According to DFT-r2SCAN, Ca2MgAl2 in Immm has a solar absorptance αs (flat surface) of 33 %, a plasmonic quality factor −ε1/ε2 at 532 nm of 0.96, a reflectivity R(λ = 532 nm) of 64 %, a visible light transmittance of a film 10 nm thick of 42 % and a reflectance contrast between polarisations at 532 nm of 43 points.
At the r2SCAN+D4 level, sulphuric acid in C2/c shows a magnetic moment per atom of 0.0 μB per atom.
According to DFT-r2SCAN, Ac2Pd5Ag in I4/mmm has a 300 K resistivity of 8-nm-wide square nanowires calculated with the r²SCAN functional of 28.7 micro-ohm cm.
At the DFT-r2SCAN level, Li₄BeGeSi₂ in P3m1 shows a ρ_calc of 2.21 g/cm3, a cohesive energy per atom of 3.07 eV per atom and a Fermi-level density of states of 0.122 per eV per atom.
According to DFT-r2SCAN, TbMnN2 in P4/mmm has an average volume per atom of 12 Å^3/atom.
At the DFT-r2SCAN level, Lu₂ZrO₂I₄ in P3m1 shows an electron band mass of 1.36 m_0.
According to r2SCAN+rVV10, RuOsGe3 in Pbcn (gap: HSE06, wavelength: 589, thickness: 500) has a theoretical Kane energy EP of the lowest direct interband transition of 0.09 eV.
According to r2SCAN+rVV10, Lu4RhI5 in C2/m has a magnetic moment per atom of 0.0 μB per atom.
According to r2SCAN+rVV10, Au₃Cd₅ in I4/mcm has a current spin polarisation (positive for majority spin) of 0.0 %, an rms Fermi velocity of 11.91 10⁵ m/s, a ħω_p (minimum over directions) of 5.13 eV, a resistivity–MFP product of 23.5 10⁻¹⁶ Ω m², a ρλ along the best axis of 21.9 10⁻¹⁶ Ω m² and a highest ρλ among the transport axes of 24.4 10⁻¹⁶ Ω m².
According to DFT-r2SCAN, NiCr₂Se₂S₂ in Imma has a formation enthalpy of -0.8 eV per atom.
At the DFT-HSE06 level, Th₂N₂S in P3̄m1 shows a theoretical min. direct gap of 2.59 eV, a ρ_calc of 9.07 g/cm3 and an E_hull (compound itself excluded from the hull) of -295 meV/atom. Experimentally, it has a density of 9.04 g/cm³ (Ce2O2S type, X-ray density, X-ray diffraction).
According to DD-RSH-CAM with spin-orbit coupling, SrBiO₂Br in Cmcm has a theoretical band gap of 5.1 eV.
According to DFT-HSE06, cubic perovskite SrPdH₃ has a theoretical band gap of 0.0 eV.
According to DFT-r2SCAN, CdHfF6 in R-3 has an average volume per atom of 17 Å^3/atom.
At the DFT (LDA) level, MgH₃SCl₃ in Pm shows a R(58.4 nm) from TDDFT of 9.3 %, a R(30.4 nm) from TDDFT of 0.28 %, a TDDFT absorption depth at 58.4 nm of 12.9 nm, a TDDFT absorption depth at 30.4 nm of 302.4 nm and an α⁻¹(30.4 nm)/α⁻¹(58.4 nm) of 23.5.
At the DFT-HSE06 level, SnWO4 in I41/a shows an average volume per atom of 15 Å^3/atom. As measured, SnWO4 (Pnna) has a volume of 13.65 Å³/atom (diffraction).
At the r2SCAN+rVV10 level, Na₄WMo₃O₁₄ in P2₁ shows a magnetic moment per atom of 0.0 μB per atom.
At the DFT-PBEsol level, CaPd₂As₂ in I4/mmm shows an electron-phonon-coupling-weighted log-average phonon energy of 8.4 meV, an intrinsic London penetration depth of 50 nm, a coherence length ξ of the defect-free superconductor of 572 nm, a superconducting gap variation over the Fermi surface of 72 % and a λep⟨(ħω)²⟩ of 88 meV².
At the DFT-r2SCAN level, AgMoO₂(AsO₄) in P2₁/c shows a formation enthalpy of -1.4 eV per atom.
At the r2SCAN+rVV10 level, Pb₄HgTe₅ in I4/m shows a magnetic moment per atom of 0.0 μB per atom.
At the r2SCAN+rVV10 level, Sc(SCN)S in Pmmn (remark: without LO-TO splitting) shows a top zone-centre optical mode of 2023 cm^-1.
At the r2SCAN+rVV10 level, NaPb in R3̄m shows an average volume per atom of 28 Å^3/atom. As measured, NaPb (I41/acd) has a volume of 31.04 Å³/atom (diffraction).
According to r2SCAN+rVV10, germanium(II) telluride in R3̄m has an average volume per atom of 29 Å^3/atom. Experimentally, GeTe (Fm-3m) has a volume of 26.81 Å³/atom (diffraction).
At the DFT-r2SCAN level, La₂MgSi₂Te₂ in R3̄m shows a magnetic moment per atom of 0.0 μB per atom.
At the r2SCAN+D4 level, WMoSe4 in P-6m2 shows a magnetic moment per atom of 0.0 μB per atom.
At the r2SCAN+rVV10 level, RbAuP in C2/m shows a ρ_calc of 6.50 g/cm3, an E_hull (compound itself excluded from the hull) of 53 meV/atom and a cohesive energy per atom of 3.22 eV per atom.
According to r2SCAN+rVV10, PuBr3-type dysprosium trichloride has a phonon mean free path at 50% cumulative lattice thermal conductivity at 300 K (BTE, r2SCAN) of 25.0 nm, a Tr(κL)/3 of the isotopically pure material at 300 K (BTE, r2SCAN functional) of 3.21 W/(m·K), a four-phonon contribution to the total scattering rate of heat-carrying phonons at 300 K (BTE, r2SCAN) of 6 % and a vdW-corrected r2SCAN phonon thermal conductivity κph in the direction of best heat conduction at 300 K of 5.3 W/(m·K).
At the DFT-r2SCAN level, Rb₂ScInO₄ in P3̄m1 shows a ρ_calc of 5.44 g/cm3, an E_hull (compound itself excluded from the hull) of 4 meV/atom and a cohesive energy per atom of 4.74 eV per atom.
According to DFT-r2SCAN, SrCuAl₂Si in I4mm has a magnetic moment per atom of 0.0 μB per atom.
According to DFT-HSE06, CsMgAuTe2 in I-4m2 has a theoretical band gap of 1.8 eV.
At the DFT-r2SCAN level, 211 MAX phase Hf₂AlC shows a 300 K resistivity of 8-nm-wide square nanowires calculated with the r²SCAN functional of 22.2 micro-ohm cm.
At the r2SCAN+rVV10 level, La₂TeI₂ in P3̄m1 shows a ρ_calc of 5.66 g/cm3, an E_hull (compound itself excluded from the hull) of -3 meV/atom, a cohesive energy per atom of 4.51 eV per atom and a Fermi-level density of states of 0.54 per eV per atom.